DFT results

CuNiRh (space group P4mm, No. 99) / DFT (PBEsol) / ΔH_f: 0.1 eV atom⁻¹
AgInTe2 (space group C2/m, No. 12) / DFT (PBEsol) / DOS within ~0.4 eV of E_F: 0.493 states/eV per atom / largest normal-mode wavenumber at the simulation cell's Brillouin-zone center: 128.6 cm⁻¹
KLiMoO4 (space group I-4, No. 82) / HSE06 hybrid DFT / calculated band-gap energy: 6.1 eV
GeMgO6Y2 (space group R-3, No. 148) / r2SCAN meta-GGA / V/N: 11 A^3/atom
BeBi4CdGe2 (space group I-4, No. 82) / r2SCAN meta-GGA / min. optical phonon freq. at Γ (imag. as negative): 32.71 cm⁻¹
ClN3 (space group Cmc21, No. 36) / QSGW / calculated band-gap energy: 7.0 eV
Bi2SSb2SeTe4 (space group Cm, No. 8), uniaxial strain ∥ [001]: -1% / optPBE-vdW / V/N: 33 A^3/atom
Ba3MgO (space group Pm-3m, No. 221) / DFT-LDA / bulk modulus B: 37 GPa
ZnScGaSe2STe (space group P1) / r2SCAN meta-GGA / static dielectric constant ε_0: 10
NaO4PV (space group I-4, No. 82) / r2SCAN meta-GGA (remark: doubtful: the run may have ended in a false, metastable or unconverged electronic or spin state) / min. optical phonon freq. at Γ (imag. as negative): -1210 cm⁻¹
PtNi2Cu3 (space group P-6m2) / DFT-LDA / V/N: 12 A^3/atom
Mo3S4Se2 (space group Cm, No. 8), using the Hf3S4Se2 cell parameters / r2SCAN+rVV10 / magnetization M: 0.2 μB/atom
Al3NbRh2 (space group P4/mmm, No. 123), -1% (001) biaxial strain / r2SCAN meta-GGA (remark: without LO-TO splitting) / highest optical phonon frequency at Γ: 403 cm⁻¹
AlOSc3 (space group Pm-3m, No. 221) / r2SCAN meta-GGA / intrinsic resistivity at 300 K: 32 micro-ohm cm
BeMg2Zn2Te5 (space group R3m), +1.2% uniaxial strain along [1-100] / PET-OMAD-S+D3(BJ) (machine-learned potential) / energy difference ΔE with respect to the unstrained lattice: 0.725 meV per atom / stress along the uniaxial loading direction (positive for tension): 0.666 GPa
AuMgPtTi (space group F-43m, No. 216) / AM05 / calculated band-gap energy: 0.0 eV
β-CN2Sr (space group R-3m, No. 166), pressure: 2 GPa / rev-vdW-DF2 / V/N: 17 A^3/atom [measured: CN2Sr (R-3m) at ambient pressure: volume = 17.12 Å³/atom (293 K, diffraction)]
rhombohedral ErFO / WC / magnetization M: 1.0 μB/atom
AsNaSr (space group F-43m, No. 216) / DFT (PBEsol) (remark: doubtful) / static dielectric constant ε_0: 10
GaIn3O6 (space group Cmc21, No. 36), pressure: 12 GPa / DFT (PBEsol) / min. optical phonon freq. at Γ (imag. as negative): 73.10 cm⁻¹
AuNaSe2Sn (space group P2/c, No. 13) / r2SCAN meta-GGA / ΔH_f: -0.6 eV atom⁻¹
AlAs4GaInV (space group Pm, No. 6) / r2SCAN meta-GGA / ΔH_f: -0.4 eV atom⁻¹
AsInZr2 (space group R3m, No. 160) / HSE06 hybrid DFT / V/N: 22 A^3/atom
Hg4SeSPo2 (space group I-4) / DFT (PBEsol) (remark: without LO-TO splitting) / highest optical phonon frequency at Γ: 230 cm⁻¹